DFT results

[r2SCAN meta-GGA] pyrite-type TiO2 [Pa-3]: ρ_calc = 4.627 g/cm3, nearest-neighbor distance averaged over all atoms = 1.984 Å, unit-cell parameter a = 4.858 Å, mean Ti-site bond distance (CN = 6) = 1.984 Å; vs experiment: TiO2 (tetragonal): density = 4.26 g/cm³ (colourless tetragonal form)
[r2SCAN meta-GGA] ZnS [P3m1] (remark: without LO-TO splitting): highest optical phonon frequency at Γ = 342 cm-1; vs experiment: ZnS (F-43m): highest zone-centre phonon = 278 cm⁻¹ (at 16 K, by Raman scattering)